First-principles data

crystal, space group, case, observed, theory, remark, result
Ga1 Lu1 O3, No. 194, "-3.6% uniaxial strain along [1-100], other dimensions held", -, PBEsol, doubtful, elastic strain energy 14.53 meV atom⁻¹
tetragonal HfO2, -, -, -, PET-OMAD-S (machine-learned potential), -, lowest Γ-point phonon frequency excluding acoustic modes (imaginary reported as negative) 89.06 cm-1
SiO2, P6222, -, -, MACE-MPA-0 (machine-learned potential), -, energy per atom referenced to the C2221 structure 11.43 meV atom⁻¹
V4 Zn5, No. 139, "+1.6% biaxial strain in the (001) plane, other dimensions held", -, PBEsol, -, average nearest-neighbor distance 2.550 Å; shortest center-to-vertex distance in the V coordination polyhedron 2.521 Å; first-shell V bond distance (max.) 3.162 Å
Ba1 Fe1 O3, No. 221, -, -, HSE06, -, largest atomic spin magnetic moment 3.519 μB
Al1 O4 Ta1, No. 65, +2% biaxial strain in the (100) plane, unstrained Al1 O4 Ta1 (C2/m): volume 11.73 Å³/atom (diffraction), PBE, -, volume per atom 11.0 Å^3/atom
ZnCdBi4Se8, C2, -, -, PBEsol, -, volumetric mass density 7.033 g/cm³; average nearest-neighbor distance 2.670 Å; cell parameter a 8.242 Å; b lattice parameter 13.66 Å; length of lattice vector c 7.949 Å; β (conventional cell) 119.8 degrees
C2 Si1 Ta3, No. 194, -, -, PBE, -, DOS near E_F (about ±0.4 eV) 0.439 states/eV per atom